With DFT (r2SCAN), we obtain for Ti5Pt [Cmmm] a mean atomic volume of 16.6 Å^3/atom.

With r2SCAN+rVV10, we obtain for RuGa15Si8Te8 [C2] a mean atomic volume of 25.2 Å^3/atom.

With DFT (r2SCAN), we obtain for Y2AgGa [Fm-3m] a mean atomic volume of 23.4 Å^3/atom.

With r2SCAN+rVV10, we obtain for La2YO3 [C2/m] a mean atomic volume of 16.0 Å^3/atom.

In the lab, Y2OS2 (P21/c) shows a volume of 19.20 Å³/atom (293 K, diffraction). With DFT (r2SCAN), we obtain for Y2OS2 [P2_1/c] a mean atomic volume of 19.3 Å^3/atom.

Calculations on LaPt5Ge2 [I4/mmm] with DFT (r2SCAN) yield a mean atomic volume of 17.3 Å^3/atom.

Calculations on NaYTe4 [P4/nbm] with r2SCANh yield a mean atomic volume of 31.2 Å^3/atom.

Calculations on VNi2Ir [P4/mmm] with DFT (PBEsol) yield a mean atomic volume of 11.8 Å^3/atom.

With DFT (r2SCAN), we obtain for ScWB3 [Cmcm] a mean atomic volume of 9.9 Å^3/atom.

Calculations on AlGeP [P3m1] with DFT (r2SCAN) yield a mean atomic volume of 21.4 Å^3/atom.

With DFT (r2SCAN), we obtain for TaNb2Si2 [P4/mbm] a mean atomic volume of 15.8 Å^3/atom.

With DFT (PBEsol), we obtain for Cd8Zn23CoTe32 [P-42m] a mean atomic volume of 29.3 Å^3/atom.

Calculations on Lu2Ni2Zn [Immm] with DFT (r2SCAN) yield a mean atomic volume of 17.2 Å^3/atom.

With HSE06+D3, we obtain for SiSe [Pnma] a mean atomic volume of 21.4 Å^3/atom.

Measurements on Fe3Sn (P63/mmc) find a volume of 13.98 Å³/atom (diffraction). With DFT (r2SCAN), we obtain for Fe3Sn [Pmmn] a mean atomic volume of 14.2 Å^3/atom.

When UPtSn (F-43m) is measured, the volume is 24.14 Å³/atom (diffraction). With DFT (r2SCAN), we obtain for UPtSn [P-62m] a mean atomic volume of 22.6 Å^3/atom.

With DFT (r2SCAN), we obtain for LuScSi [I4/mmm] a mean atomic volume of 21.8 Å^3/atom.

With DFT (r2SCAN), we obtain for V3Zn [Pm-3n] a mean atomic volume of 13.8 Å^3/atom.

Calculations on Al42C18N18S [P31m] (no spin) with DFT (r2SCAN) yield a mean atomic volume of 11.2 Å^3/atom.

With r2SCAN+U, we obtain for La2NiMnO6 [P2_1/c] a mean atomic volume of 11.7 Å^3/atom.

With hybrid DFT (HSE06), we obtain for Fe11O12 [P-1] a mean atomic volume of 10.2 Å^3/atom.

With DFT (r2SCAN), we obtain for Hf4S [P2/c] a mean atomic volume of 21.1 Å^3/atom.

Calculations on Ca3Ni4Si4 [I-43m] with DFT (r2SCAN) yield a mean atomic volume of 16.6 Å^3/atom.

With DFT (r2SCAN), we obtain for KTaWO6 [R3m] a mean atomic volume of 13.3 Å^3/atom.